With r²SCAN, we obtain for the (110) surface of MgZrPd2 (Fm-3m) (6.9 Å film) a WF of 3.99 eV. Calculations on InAl5N4As2 (R3, #146) with r²SCAN yield a lattice parameter a of 6.016 Å and a c-axis lattice parameter of 18.13 Å. Calculations on the (010) surface of Ru2CuAl3 (Cmmm) (6.2 Å film) with GGA-PBEsol yield a WF of 4.81 eV. Calculations on the (110) surface of BaPdZnSb2 (P4/nmm) (4.8 Å film) with HSE03+SOC yield a WF of 3.47 eV. With HSE, we obtain for U3Pt3Sn4 (I-43d, #220) (remark: not the ground state) an average DOS within approximately ±0.4 eV of the Fermi level of 0.702 states/eV per atom, a spin polarization near the Fermi level of -3.54 % and a maximum spin magnetic moment on a single atom of 2.127 μB. Calculations on ordered LaP0.2As0.8 (Immm, #71) with r²SCAN (remark: without LO-TO splitting) yield a highest phonon wavenumber at q = 0 (without LO–TO splitting) of 237 cm-1. With r²SCAN, we obtain for HfAu4Zn3 (Cmmm) a R(589 nm) of 69.82 %, a RI at 589 nm of 2.037, a 589 nm extinction coefficient of 4.216, a RI at 193 nm of 1.217 and a 193 nm extinction coefficient of 1.781. With r²SCAN-L, we obtain for Ba2AuSb (P4/mmm, #123) an average DOS within approximately ±0.4 eV of the Fermi level of 0.354 states/eV per atom. Calculations on the point defect Ni_Co in HfFeCo4 (F-43m, #216) (site fraction 1/16) with HSE yield a maximum spin magnetic moment on a single atom of 3.339 μB. With r²SCAN, we obtain for the (0001) surface of Mg4Pt3 (R-3m, #166) (14.1 Å thin film) a surface energy per unit area of 0.98 J/m^2. Calculations on V10CuAu (C2/m, #12) with GGA-PBEsol (remark: doubtful: it relaxed to a cell whose proportions differ from the given one's by over 8%) yield an average DOS within approximately ±0.4 eV of the Fermi level of 1.075 states/eV per atom, a VRH shear modulus G of 73.22 GPa, an E_Hill of 195.6 GPa, a maximum phonon frequency at Γ (simulation cell) of 304.4 cm-1, an alloy formation enthalpy from the Cmmm parent compounds V5Au and V5Cu of -1.172 meV per atom and a Voigt-Reuss-Hill Poisson ratio ν_VRH of 0.335. With r²SCAN+D3(BJ)-ATM, we obtain for the (1 0 1) surface of ThNCl (P4/nmm, #129) (10.5 Å thin film) a CBM depth below vacuum of 1.40 eV. With r²SCAN, we obtain for the point defect Sr_La (7-fold site) in La2SiO5 (P21/c, #14) (site fraction 1/8) a net μ_spin per cell of 1 μB and a maximum spin magnetic moment on a single atom of 0.464 μB. Calculations on the (0 0 1) surface of AgZn4 (Immm, #71) (6.8 Å thin film) with DFT-LDA (remark: doubtful: it includes the strain energy of another functional's geometry) yield a surface energy per unit area of 1.43 J/m^2. With GGA-PBEsol, we obtain for LiCd2GaS4 (I-42m) a hole effective mass m_h* harmonically averaged over directions of 0.460 mₑ, a VRH shear modulus G of 18.87 GPa, an E_Hill of 50.58 GPa, a second-order elastic constant C11 of 68.68 GPa, a second-order elastic constant C12 of 42.67 GPa and a second-order elastic constant C13 of 46.80 GPa. With GGA-PBEsol, we obtain for TiV2Cr (P4/mmm, #123) an average DOS within approximately ±0.2 eV of the Fermi level of 1.580 states/eV per atom and a Fermi velocity averaged over the Fermi surface of 2.902 10⁵ m/s. Calculations on K3VO4 (I-42m, #121) with r²SCAN+rVV10 yield a theoretical bandgap of 4.12 eV. Calculations on the (1 0 0) surface of Fe8Co2Si (C2/m, #12) (13.7 Å thin film) with r²SCAN yield a surface energy per unit area of 2.86 J/m^2. With r²SCAN, we obtain for the (10-10) surface of Sr2Mg6Zn3 (P-62m, #189) (7.4 Å thin film) a WF of 3.27 eV. Calculations on YbNi4P2 (P42/mnm, #136) with r²SCAN yield a lattice parameter a of 7.043 Å, a c-axis lattice parameter of 3.537 Å, a density of 8.892 g/cm^3, a mean nearest-neighbour (NN) spacing of 2.348 Å and a shortest nearest-neighbor distance of 2.277 Å. As measured, it has a = 7.059, c = 3.589 Å (powder X-ray diffraction). Calculations on a (10-10) surface slab of LaScPd2Ga2 (approximately 12 Å thick, with Zn on the outermost Ga sites) with GGA-PBEsol yield a theoretical bandgap of 0.00 eV. With optB88-vdW, we obtain for the (1 0 0) surface of CaIrCoSi2 (I-4m2, #119) (4.0 Å thin film) a magnetization M of 0.08 μB per atom. With HSE, we obtain for the (001) surface of alpha-GaBr2 (Pnna) (15.0 Å film) a theoretical smallest direct gap of 4.189 eV. With r²SCAN, we obtain for YIrGa (Pnma, #62) a lattice parameter a of 6.856 Å, a b-axis lattice constant of 4.308 Å, a c-axis lattice parameter of 7.703 Å, a density of 10.24 g/cm^3, a mean nearest-neighbour (NN) spacing of 2.687 Å and a shortest nearest-neighbor distance of 2.593 Å.